Computed values

Compound	Space group	System	experimental value	Theory	Remark	Result
Be4VS5	No. 156	-	-	r²SCAN+rVV10	-	calculated density 2.78 g/cm3; formation energy with respect to competing phases 89 meV atom⁻¹; crystal binding energy relative to isolated atoms 4.75 eV per atom
CaVO3	No. 2	-	-	r²SCAN+U	the magnetic order is undecided	magnetization M 0.2 Bohr magnetons per atom
zinc-blende GeSi	No. 216	-	Si0.5Ge0.5 (diamond-type random alloy, Fd-3m): highest zone-centre phonon 490 cm⁻¹ (film, 300 K, Raman scattering)	HSEsol	without LO-TO splitting	maximum zone-center phonon frequency (no LO-TO splitting) 428 cm⁻¹
(11-1) Ba8In8O19 surface	No. 8	-	-	r²SCAN	-	specific surface energy 1.0 J/m²
KSnSb	P63mc	temperature: 300	-	r²SCAN	-	lattice thermal conductivity along the most conductive direction at 300 K (BTE, r2SCAN) 2.65 W/m-K; average lattice thermal conductivity κ_L at 300 K without isotope scattering (Boltzmann transport equation, r2SCAN) 2.25 W/m-K; 4ph scattering rate Γ_4ph normalised by the total rate for heat-carrying modes at 300 K (BTE with r2SCAN force constants) 17.9 %; phonon mean-free-path at a normalised accumulated thermal conductivity of 0.5 at 300 K (Peierls–Boltzmann equation, r²SCAN) 34.4 nm; lattice contribution to the thermal conductivity along a at 300 K (Boltzmann transport, r2SCAN functional) 2.65 W/m-K; lattice thermal conductivity along the b axis at 300 K (BTE, r2SCAN) 2.65 W/m-K
MgHfTeO6	No. 102	-	-	r²SCAN	-	bulk modulus 178 GPa
MgAl2Si4C6	No. 164	-	-	r²SCAN	-	atomic volume 11 Å^3/atom
(01-1) TlNbI3BrCl2 surface	No. 1	-	-	r²SCAN+rVV10	-	specific surface energy 0.2 J/m²
Sc4Mo3	R-3	-	-	r²SCAN	-	magnetization M 0.0 Bohr magnetons per atom
V7Fe17Ga8	No. 107	-	-	r²SCAN	-	calculated E_gap 0.0 eV
MgMnGe3O8	No. 186	-	-	r²SCAN+U	-	bulk modulus 162 GPa
LaCuPO	No. 129	-	-	r²SCAN+rVV10	-	calculated density 6.15 g/cm3; formation energy with respect to competing phases 32 meV atom⁻¹; crystal binding energy relative to isolated atoms 5.67 eV per atom; N(E_F) 0.37 per eV per atom